Simulation summary

At the vdW-DF2 level, H4GeNCl3 (R3) (at 1 GPa) (remark: without LO-TO splitting) shows a highest optical phonon frequency at Γ of 3283 cm^-1.
At the DFT-PBEsol level, Au2AgSn (Pm) shows a Hill-averaged Poisson ratio of 0.445, a longitudinal wave speed cL in a polycrystal of 2.966 km s⁻¹, a transverse elastic wave velocity in the polycrystal of 0.938 km s⁻¹ and an elastic Debye temperature θD of 118.9 K.
According to revTPSS, body-centered cubic molybdenum ([110] axis strained by +1%, remaining dimensions unchanged) has an electronic density of states near the Fermi level (within about 0.2 eV) of 0.614 states/eV per atom, an average vF of 7.931 10⁵ m/s, an orientationally averaged unscreened plasma frequency of 8.473 eV and a product of resistivity and electron mean free path, averaged over directions of 6.253 10⁻¹⁶ Ω m². Experimentally, Mo (Im-3m) has a product of resistivity and mean free path of 6.2 10⁻¹⁶ Ω m² (film, 295 K, by Fuchs' model, Fuchs-Sondheimer fit of resistivity against thickness). Experimentally, unstrained Mo (Im-3m) has a plasma energy of 7.46 eV (Drude fit by eye to infrared optical constants).
At the DFT (LDA) level, Mn₃Pb (Cmcm) (remark: doubtful: it includes the strain energy of another functional's geometry) shows an enthalpy of formation of 0.53 eV atom⁻¹.